Calculated properties

CsKO [P21/c] | r²SCAN | volume: 27.9 Å³/atom
ordered Ga0.75Al0.25Se [No. 156] | rev-vdW-DF2 | volume: 25.0 Å³/atom
Ti4C3N [No. 221] | r²SCAN | volume: 9.9 Å³/atom
Al4Si2C5 [No. 166] | r²SCAN | volume: 11.0 Å³/atom
Lu3Ir [No. 62] | r²SCAN | volume: 24.5 Å³/atom
calcium cyanamide [No. 166] | HSE06 | volume: 14.6 Å³/atom; vs observed: volume 14.54 Å³/atom (diffraction)
Tl2SnF6 [Fm-3m] | r²SCAN | volume: 18.2 Å³/atom
FLiBe [No. 40] | r2SCAN+rVV10 | volume: 12.4 Å³/atom; vs observed: Li2BeF4 (R-3): volume 10.82 Å³/atom (diffraction)
Li8AlN [No. 156] | r²SCAN | volume: 18.5 Å³/atom
TiPtAl [No. 194] | r²SCAN | volume: 15.2 Å³/atom
CsScTe3 [No. 14] | r²SCAN | volume: 39.8 Å³/atom
ErMg3 [No. 221] | PBEsol | volume: 24.3 Å³/atom